Calculated properties

| compound | space group | system | experiment | theory | remark | result |
|---|---|---|---|---|---|---|
| Cs2P3 | Fmmm, no. 69 | - | - | r2SCAN+rVV10 | - | formation energy -0.62 eV/atom |
| Hg8Cd3RuTe12 | P1, no. 1 | - | - | r2SCAN+rVV10 | - | formation energy -0.17 eV/atom |
| NdNiP2 | I-4m2, no. 119 | - | - | r²SCAN | - | V/N 17.7 Å^3/atom |
| MgGa2SnN4 | I-42m, no. 121 | - | - | HSE06 | - | computed smallest direct band-gap energy E_g,dir 2.43 eV; computed band gap with SOC 2.43 eV |
| ordered TbTe0.5S0.5 | P6_3/mmc, no. 194 | - | - | r²SCAN | - | mass density 7.93 g/cc; N(E_F) 0.222 per eV per atom |
| rutile HfO2 | P42/mnm | - | HfO2 (P21/c): shear modulus 109.2 GPa (powder, sonic resonance at room temperature), Young's modulus 283.6 GPa (powder, sonic resonance at room temperature) | r²SCAN | - | G 109 GPa; Young's modulus 281 GPa |
| chalcopyrite BeSiAs2 | - | - | - | r²SCAN | - | V/N 19.0 Å^3/atom |
| ordered Mg0.5Cd0.5Br2 | R-3m, no. 166 | - | - | HSE06 | - | computed smallest direct band-gap energy E_g,dir 4.51 eV; mass density 3.92 g/cc; ΔE vs. competing phases 6 meV/atom |
| InSiS3 | P-31m, no. 162 | - | - | HSE06 | - | computed E_gap 2.23 eV |
| TaPt6Zn | P4/mmm | - | - | r²SCAN | - | formation energy -0.64 eV/atom |
| Ba5Bi2O2 (112) surface | P4/mmm, no. 123 | - | - | r²SCAN | - | VBM depth below vacuum 3.00 eV |
| ZnPbAsP | I2_12_12_1, no. 24 | - | - | r²SCAN | - | formation energy -0.10 eV/atom |
| ZrCuAu (211) surface | I4mm, no. 107 | - | - | r²SCAN | - | surface energy per unit area 1.67 J m⁻² |
| brookite (titanium dioxide) | - | - | density 4170 kg/m³ (brookite); TiO2 (phase not stated): cohesive energy 1916 kJ/mol (atomization enthalpy from thermochemical formation enthalpies) | r²SCAN | - | mass density 4.13 g/cc; ΔE vs. competing phases -147 meV/atom; cohesive energy of the solid 6.76 eV/atom |
| TiPtZn2 | Fm-3m, no. 225 | - | - | LDA | - | mass density 11.36 g/cc; ΔE vs. competing phases 53 meV/atom; N(E_F) 0.61 per eV per atom |
| ScCoNiSn | F-43m | - | - | r²SCAN | - | V/N 15.2 Å^3/atom |
| VRh4Pt4 (301) surface | I4/mmm, no. 139 | - | - | r²SCAN | - | E_vac − E_F 5.22 eV |
| Ca7SnGe16O40 | C2, no. 5 | - | - | HSE06 | - | formation energy -2.06 eV/atom |
| Zr5Sn3 | P63/mcm | - | - | r2SCAN+rVV10 | - | mass density 7.46 g/cc; ΔE vs. competing phases -29 meV/atom; cohesive energy of the solid 5.67 eV/atom; N(E_F) 0.48 per eV per atom |
| TaRh (101) surface | P4/mmm, no. 123 | - | - | r²SCAN | - | E_vac − E_F 4.42 eV |
| Cu2BeGeTe4 (100) surface | I-4, no. 82 | - | - | the study of adsorption in HSE06 (starting from r2SCAN's structures) | - | CO adsorption energy (HSE06) -0.85 eV |
| NbTeSe | R3m, no. 160 | - | - | r2SCAN+rVV10 | the magnetic order is undecided | maximum local moment m_max 0.51 Bohr magnetons; μ_0M_s 0.13 T; unsigned degree of spin polarisation at E_F 66 %; FM stabilisation energy against the most favourable competing order 1 meV per magnetic atom |
| La2MoN3 (001) surface | Immm, no. 71 | - | - | the study of adsorption in BEEF-vdW (on RPBE's structures) | - | Bayesian error estimate σ for the adsorption energy of oxygen (BEEF-vdW) 0.30 eV |
| AlSiS | R-3m, no. 166 | element: Si | - | r2SCAN-L | - | volume dependence of the mean ²⁹Si shielding -2.02 ppm per %; maximum ²⁹Si NMR span Ω 44 ppm |